Compound & Symmetry & System & experimental value & Functional & Remark & Result \\
\hline
ordered RuGe$_{0.25}$Si$_{0.75}$ & R3 & - & - & SevenNet-l3i5 (machine-learned potential) & - & volume 13.7 Å³/atom \\
ferroelectric lithium metaniobate & - & - & formation enthalpy -1342 kJ/mol (rhombohedral, powder, 298 K, oxide melt solution calorimetry with thermochemical cycle) & PBEsol & doubtful: it includes the strain energy of another functional's geometry & formation energy -2.65 eV/atom \\
ZrMoN2 & P-3m1 & - & - & PET-OMat-S (machine-learned potential) & - & elastic constant C44 183.0 GPa \\
Al1 Co1 Ti1 & P3m1 & - & - & revTPSS & - & density of states within about 0.2 eV of the Fermi level 1.074 states/eV per atom; mean Fermi velocity 1.435 10⁵ m/s \\
tetragonal perovskite RbTaO3 & P4mm & - & RbTaO3 (C2/m): volume 16.53 Å³/atom (diffraction) & LDA & - & volume 12.7 Å³/atom \\
Co1 Ge2 Ni1 Si2 & R$\bar{3}$m & +3.38% [1$\bar{1}$00]/[0001] shear strain & - & r2SCAN & - & density of states within about 0.2 eV of the Fermi level 0.184 states/eV per atom \\
Mg1 Ru1 Sn4 & I4/mcm & - & a = 6.747, c = 11.181 Å (diffraction) & PBE & - & lattice constant a 6.851 Å; lattice constant c 11.39 Å; density 7.461 g/cm³; mean distance to the nearest neighbour 2.866 Å; shortest distance from Ru to its first shell of neighbours 2.846 Å; longest distance from Ru to its first shell of neighbours 2.876 Å \\
Br1 Cs1 F1 & I4/mmm & (001)-plane biaxial strain: +1.5% & - & PBEsol & - & theoretical band gap 2.64 eV \\
Mo1 Te4 Ti1 & P$\bar{3}$m1 & - & - & revTPSS & - & density of states within about 0.4 eV of the Fermi level 0.402 states/eV per atom \\
Ba4Zr3SnO12 & P4/mmm & -2% biaxial strain in the (001) plane & - & PBEsol & without LO-TO splitting & highest zone-center phonon 690 cm-1 \\
La1 Te6 Y1 & Amm2 & (001)-plane biaxial strain: +0.5% & - & LDA & - & theoretical band gap 0.00 eV \\
C2 Ta1 Ti1 & P4/mmm & - & - & PBE & - & density 9.783 g/cm³; mean distance to the nearest neighbour 2.197 Å; lattice constant a 3.125 Å; lattice constant c 4.394 Å; mean distance from the Ti site to its 6 nearest neighbours 2.206 Å \\